C14H16 (P-1): theory against experiment

Volume
- lab: 8.80 Å³/atom (293 K, diffraction)
- lab: 8.60 Å³/atom (173 K, diffraction)
- calculated, r2SCAN+rVV10: 8.09 Å³/atom